Simulation summary

Pb$_{2}$CdSSe$_{2}$ in P$\bar{3}$m1 was studied in r²SCAN, where its formation energy from the elements equals -0.67 eV per atom.
Within r²SCAN, CsCl-type TiRu (+2.25% [001]/[110] shear strain) is found to have an electronic DOS in a window of about ±0.2 eV centered on the Fermi energy of 0.224 states/eV per atom, a mean Fermi speed of 7.472 10⁵ m/s, a strain energy of 2.151 meV atom⁻¹ and a shear component of the stress tensor of 2.055 GPa.
Al$_{5}$Ni in P4/mmm was studied in PET-OMat-S (machine-learned potential), where its elastic stiffness constant C$_{44}$ equals 15.81 GPa, its Poisson's ratio (Voigt–Reuss–Hill average) equals 0.375, its polycrystalline longitudinal elastic wave velocity v$_{l}$ equals 5.879 km s⁻¹, its polycrystalline transverse sound velocity equals 2.631 km s⁻¹ and its θ$_{D}$ from elastic constants equals 358.9 K.
Within B1WC, Cd2As3P in C2 (remark: doubtful: it includes the strain energy of another functional's geometry) is found to have an alloy formation enthalpy from the I4122 parent compounds CdAs$_{2}$ and CdP$_{2}$ of 11.33 meV atom⁻¹.
Within HSE, SrZn3Si in I4mm is found to have a G$_{H}$ of 44.36 GPa, an E$_{Hill}$ of 106.8 GPa, an elastic stiffness constant C$_{11}$ of 125.8 GPa, an elastic stiffness constant C$_{12}$ of 15.44 GPa, an elastic stiffness constant C$_{13}$ of 38.69 GPa and an elastic stiffness constant C$_{33}$ of 102.4 GPa.
Sc$_{2}$InY$_{2}$N$_{5}$ in C2/m was studied in r²SCAN (remark: without LO-TO splitting), where its highest phonon wavenumber at q = 0 (without LO–TO splitting) equals 602 cm⁻¹.
Within HSE, nickel monoboride (NiB) in Cmcm (+6.75% [100]/[010] shear strain) is found to have a calculated energy gap of 0.00 eV. Experimentally, unstrained NiB (Cmcm) has a band gap of 0 eV (metallic, no gap).
Ba$_{2}$Cd$_{2}$In in Immm was studied in r2SCAN+SOC, where its calculated energy gap equals 0.00 eV.
Within vdW-DF3-opt2, AgIn$_{5}$ in P4/mmm is found to have a mean atomic volume of 24.6 Å³ per atom.
θ-MnN in I4/mmm (-1.5% uniaxial strain along [110]) was studied in PBEsol+DMFT, where its maximum PM-phase persistent d-shell moment equals 3.690 Bohr magnetons and its largest instantaneous d-shell magnetic moment equals 3.870 Bohr magnetons.
Within DFT-LDA, RbTaF$_{3}$ in Pm$\bar{3}$m (biaxially strained by -2.25% in the (001) plane) (remark: doubtful) is found to have a strain energy of 8.018 meV atom⁻¹.
Within r²SCAN, Cu2As in P4/nmm is found to have an a of 3.779 Å, a cell parameter along the c axis of 5.873 Å, a density of 8.000 g/cm3 and a nearest-neighbor distance averaged over all atoms of 2.460 Å. In experiments on Cu2As (P4/nmm), a = 3.788, c = 5.942 Å.